Calculated properties

| Compound | Symmetry | Case | Functional | Result | observed |
|---|---|---|---|---|---|
| PdCo2Ni | Pmm2 | - | vdW-DF-C09 | density of states within about 0.2 eV of the Fermi level 1.005 states/eV per atom; mean Fermi velocity 2.795 10⁵ m/s; spin polarisation near the Fermi level -71.77 %; largest spin moment on one atom 1.765 μB | - |
| Fe3Co2Cu7 | P-4m2 | - | PBEsol | density 8.990 g/cm³; mean distance to the nearest neighbour 2.473 Å; lattice constant a 3.584 Å; lattice constant c 10.50 Å; mean distance from the Cu site to its 12 nearest neighbours 2.518 Å | - |
| YCo4B | P6/mmm | - | PBEsol | net moment 0.59 μB per atom | net moment 0.47 μB/atom (with saturation not fully attained at 9 T, at a low temperature, by magnetisation measurements, on a polycrystal) |
| Sr3Ni2O5 | Immm | ε_biax = -2.4% in the (100) plane | vdW-DF2 | net moment 0.08 μB per atom | - |